Simulation summary

According to HSE06, Ta2SnIn2O6 (#12) has a volume of 17 Å3/atom.
According to HSE06, AuNa2P (#63) has a volume of 22 Å3/atom.
According to r2SCAN+rVV10, Tl3GeTe3 (#148) has a volume of 33 Å3/atom.
According to r2SCAN, CsFr2H3 (#164) has a volume of 34 Å3/atom.
According to r2SCAN, BeB2O4 (#122) has a volume of 7 Å3/atom.
According to HSE06, B2AsP (#122) has a volume of 13 Å3/atom.
At the r2SCAN+rVV10 level, In4CuK3Se8 (#4) shows a volume of 28 Å3/atom.
According to r2SCAN+rVV10, α-Bi2O3 (P21/c) has a volume of 16 Å3/atom. When it is measured, the volume is 16.47 Å³/atom (diffraction).
According to r2SCAN, spinel CdAl2O4 (Fd-3m) has a volume of 10 Å3/atom.
According to r2SCAN, Li4O3 (#187) has a volume of 8 Å3/atom.
According to r2SCAN, CuAl4O8H3 (R-3m) has a volume of 8 Å3/atom.
According to r2SCAN+rVV10, InPt2K (#122) has a volume of 22 Å3/atom.